HISS predicts that the (001) facet of Au4La (I4/mmm, tetragonal) (7.2 Å thick film) has a calculated electronic band gap of 0.00 eV.
DFT-LDA gives Ge3PbSTe3 (Cm, monoclinic) a calculated electronic band gap of 0.31 eV.
DFT (r2SCAN) predicts that Tm2Pd2In (P4/mbm) has a calculated electronic band gap of 0.00 eV.
hybrid DFT (HSE06) gives the (100) facet of Nb5Ta4 (I4/mmm, tetragonal) (14.7 Å thick film) a calculated electronic band gap of 0.00 eV.
DFT-LDA predicts that the (110) facet of AuIn4Ti5 (P4/mmm, tetragonal) (8.3 Å thick film) has a calculated electronic band gap of 0.00 eV.
hybrid DFT (HSE06) predicts that the (001) facet of Ir8W (I4/mmm, tetragonal) (5.8 Å thick film) has a calculated electronic band gap of 0.00 eV.
In the lab, bulk Cu3Pt (disordered fcc (A1), Fm-3m) shows a band gap of 0 eV (metallic, no gap). r²SCAN+D3(BJ)+SOC predicts that the (100) facet of Cu3Pt (I4/mmm, tetragonal) (9.3 Å thick film) has a calculated electronic band gap of 0.00 eV.
HISS predicts that a (101) film of Sr2Ag2In (about 9 Å thick (on the ordered crystal's own axes), with Na for the outermost Sr) has a calculated electronic band gap of 0.00 eV.
HSE12s+SOC predicts that the (100) facet of Cu2HfS3 (P2_1/m, monoclinic) (18.1 Å thick film) has a calculated electronic band gap of 1.57 eV.
As measured, bulk O3SrTi (Pm-3m) has a band gap of 3.1 eV (powder, diffuse reflectance). DFT (PBEsol) gives the (010) facet of O3SrTi (P2_1/m, monoclinic) (3.8 Å thick film) a calculated electronic band gap of 3.69 eV.
HSE12s predicts that the (110) facet of AgBiSr2 (Fm-3m, cubic) (5.6 Å thick film) has a calculated electronic band gap of 0.15 eV.
Measurements on bulk Fe (phase not stated) find a band gap of 0 eV (a metal, no gap). optB86b-vdW+SOC gives the (111) surface of Fe (Fm-3m) (5.9 Å film) a calculated electronic band gap of 0.00 eV.
HSE06+D3 gives GeInTe3 (R-3, rhombohedral) a calculated electronic band gap of 1.24 eV.
hybrid DFT (HSE06) predicts that the (11-20) facet of CHf2N4 (P-3m1, trigonal) (8.8 Å thick film) has a calculated electronic band gap of 2.94 eV.
hybrid DFT (HSE06) gives the (100) facet of Cu5Pd (Cmmm, orthorhombic) (7.3 Å thick film) a calculated electronic band gap of 0.00 eV.
DFT (PBEsol) gives the (100) facet of AlB2N2P (I-4m2, tetragonal) (4.5 Å thick film) a calculated electronic band gap of 0.00 eV.
hybrid DFT (HSE06) predicts that AsBrSr2 (I4_1/amd, tetragonal) has a calculated electronic band gap of 1.91 eV.
DFT-LDA gives the (10-10) facet of C14 Laves phase Ag2K (9.9 Å thick film) a calculated electronic band gap of 0.00 eV.
DFT (PBEsol) gives a film, in (101) orientation, of LaSc2Y2 (~12 Å thick, indexed on the ordered crystal's axes, outermost Sc replaced by Hf) a calculated electronic band gap of 0.00 eV.
PBEsol+DMFT predicts that the (100) facet of Co2NiSi2Ti (Pmn2_1, orthorhombic) (3.6 Å thick film) has a calculated electronic band gap of 0.00 eV.
HSE06+D3 predicts that a two-dimensional crystal of MgO6Si2Sn (R3, rhombohedral) (3-layer slab) has a calculated electronic band gap of 2.53 eV.
hybrid DFT (HSE06) gives the (010) facet of AgGaS3Zn (Cm, monoclinic) (5.7 Å thick film) a calculated electronic band gap of 2.93 eV.
r²SCAN+SOC gives the (11-20) surface of Sr2LaTe3 (P-3m1) (9.2 Å film) a calculated electronic band gap of 0.00 eV.
HISS predicts that the (110) facet of MgRh5Zn4 (P4/mmm, tetragonal) (6.4 Å thick film) has a calculated electronic band gap of 0.00 eV.
hybrid DFT (HSE06) predicts that the (101) surface of TaNb4Mn5 (P4/mmm) (11.9 Å film) has a calculated electronic band gap of 0.00 eV.
hybrid DFT (HSE06) predicts that the (100) surface of Sr2GeO4 (P21/m) (10.8 Å film) has a calculated electronic band gap of 4.64 eV.
DFT-LDA gives the (010) facet of Al2As4Ba2Mg (C2/m, monoclinic) (8.1 Å thick film) a calculated electronic band gap of 0.18 eV.
DFT (PBEsol) gives AtFPb (P4/nmm, tetragonal) a calculated electronic band gap of 1.43 eV.
hybrid DFT (HSE06) gives the (001) facet of CoNi (Pnma, orthorhombic) (9.9 Å thick film) a calculated electronic band gap of 0.00 eV.
In the lab, bulk LaN2OTa (perovskite) shows an optical gap of 2.0 eV (powder, 298 K, diffuse reflectance onset). HISS gives the (010) facet of LaN2OTa (Pmc2_1, orthorhombic) (11.3 Å thick film) a calculated electronic band gap of 2.92 eV.
hybrid DFT (HSE06) predicts that Ga8P4AsNSb2 (Cm) has a calculated electronic band gap of 0.00 eV.
As measured, bulk CdAs2 (tetragonal, I4122) has a band gap of 1.0 eV. TASK predicts that the (001) surface of CdAs2 (P41212) (5.1 Å film) has a calculated electronic band gap of 1.86 eV.